formula, space group, case, functional, remark, result, experiment
tetragonal PbGe7, I-42m, -, DFT (LDA), -, cell volume per atom 23.5 Å^3/atom, -
triclinic TlScZnSSe3, P1, -, SevenNet-l3i5 (machine-learned potential), -, cell volume per atom 28.5 Å^3/atom, -
rhombohedral Sn5SSe3Te, R3m, uniaxial strain ε = +1.5% along [0001], HISS, -, calculated band-gap energy 0.33 eV, -
rhombohedral Cd3MgSeTe3, R3m, "+2.4% shear, axes [11-20] and [0001]", r2SCAN+D4, -, energy difference ΔE with respect to the unstrained lattice 0.724 meV per atom; shearing stress 0.296 GPa, -
tetragonal CrNb2Ti, P4/mmm, -, WC, -, cell volume per atom 15.7 Å^3/atom, -
orthorhombic TaNb2C3, Immm, -, SOGGA, -, density of states within about 0.2 eV of the Fermi energy 0.326 states/eV per atom, -
trigonal Sn2Zn2LaBa, P-3m1, -, DFT-r2SCAN, doubtful, c-axis Drude plasma frequency 0.361 eV; ρλ along the c-axis 1114 10⁻¹⁶ Ω m², -
orthorhombic ordered BaS0.2Se0.8, Immm, -, PET-OMAD-S (machine-learned potential), without LO-TO splitting, highest optical phonon frequency at Γ 188 cm^-1, -
rhombohedral InAgSe2, R-3m, -0.75% equibiaxial strain in (11-20), DFT-PBEsol, without LO-TO splitting, highest optical phonon frequency at Γ 165 cm^-1, "unstrained InAgSe2 (I-42d): highest zone-centre phonon = 219 cm⁻¹ (single crystal, polarised far-infrared reflectivity at room temperature)"
monoclinic In2Ba2O5, P21/c, -, DSH, -, calculated band-gap energy 5.25 eV, "In2Ba2O5 (Ima2): optical gap = 2.94 eV (at an unstated temperature, by diffuse reflectance spectroscopy, on a polycrystal)"
tetragonal Al2ZnAuLa, I-4m2, -, PET-MAD-S 1.6 (machine-learned potential), -, cell volume per atom 20.3 Å^3/atom, -
cubic BaF2, Fm-3m, initial symmetry C2/m, LAK, doubtful: it includes the strain energy of another functional's geometry, E − E_fluorite 0.02 meV per atom, -
tetragonal GaInNa2S4, I-4, -, MACE-MPA-0 (machine-learned potential), without LO-TO splitting, highest optical phonon frequency at Γ 326 cm^-1, -
tetragonal Sn2GaPtBa, I4mm, -, r2SCAN+SOC, -, density of states within about 0.2 eV of the Fermi energy 0.331 states/eV per atom, -
orthorhombic ScYLa2, Pmmm, -, AM05, doubtful: it relaxed to a cell whose proportions differ from the given one's by over 8%, cell volume per atom 31.0 Å^3/atom, -
cubic PtCs2F6, Fm-3m, -, DFT-HSE06, -, calculated minimum direct band gap 5.068 eV, -
cubic Ag3CuBr4, P-43m, -, DFT-HSE06, -, E_f -0.56 eV/atom, -
layered LiMoO2, R-3m, at 6 GPa, HSE12s, -, cell volume per atom 8.4 Å^3/atom, -
rhombohedral Y2Si, R-3m, -, DFT (LDA), -, density of states within about 0.2 eV of the Fermi energy 1.303 states/eV per atom; average vF 2.246 10⁵ m/s, -
Hf2TiCoV4Ge4, Amm2, at 5 GPa, DFT-r2SCAN, -, d_max from Hf to its first coordination shell 2.633 Å; dilatation ΔV/V -3.119 %, -
B2 AlRu, Pm-3m, uniaxial strain ε = -3.6% along [001], DFT-PBEsol, -, "300 K lattice-scattering resistivity in the basal plane 6.482 micro-ohm cm; ρc (phonon-limited, 300 K) 6.036 micro-ohm cm; electron-phonon coupling constant λ 0.356; mean free path of electrons at 300 K 9.346 nm", "unstrained AlRu (Pm-3m): resistivity = 14.3 μΩ cm (polycrystal, 300 K, van der Pauw)"
cubic RhHfLiSi, F-43m, -, DFT-PBEsol, -, lowest optical phonon frequency at Γ (imaginary shown as negative) 196.7 cm^-1; average ε∞ 16.47; average lattice thermal conductivity at 300 K 17.30 W m⁻¹ K⁻¹; average lattice thermal conductivity of the isotopically pure crystal at 300 K 17.50 W m⁻¹ K⁻¹; n∞ (orientational average) 4.058; optical birefringence (extraordinary minus ordinary) 0.000, -
rhombohedral In4Se3, R-3m, -, PET-MAD-S 1.6 (machine-learned potential), without LO-TO splitting, highest optical phonon frequency at Γ 135 cm^-1, -
B19 IrW, -, -, vdW-DF2, -, calculated band-gap energy 0.00 eV, -
orthorhombic AlMnF5, Immm, +1.6% equibiaxial strain in (100), DFT-HSE06, without LO-TO splitting, highest optical phonon frequency at Γ 685 cm^-1, -
monoclinic ordered CdS0.25Se0.75, Pm, "(001) plane strained biaxially by +1.6%, remaining dimensions unchanged", DFT-HSE06, -, calculated band-gap energy 1.53 eV, -
tetragonal AlTiC2, P4/mmm, -, r2SCAN+rVV10, -, calculated band-gap energy 0.00 eV, -
tetragonal ZnTaGe2, P4/nmm, -, DFT-PBEsol, without LO-TO splitting, highest optical phonon frequency at Γ 240 cm^-1, -
rhombohedral AuCsF6, R-3, -1% equibiaxial strain in (10-10), GAM, -, average ε∞ 2.564; n∞ (orientational average) 1.601, -
orthorhombic CdHg4Se2Te3, Imm2, -1% equibiaxial strain in (010), Stillinger-Weber (force field), -, cell volume per atom 31.1 Å^3/atom, -
1T-PtS2, -, -3% equibiaxial strain in (10-10), SevenNet-l3i5+D3(BJ) (machine-learned potential), -, energy difference ΔE with respect to the unstrained lattice 12.36 meV per atom; direction-averaged in-plane stress σip (positive for tension) -3.840 GPa, -
tetragonal ZnFe2Ti3, P4/mmm, external pressure of 2.5 GPa, HSEsol, -, cell volume per atom 12.9 Å^3/atom, -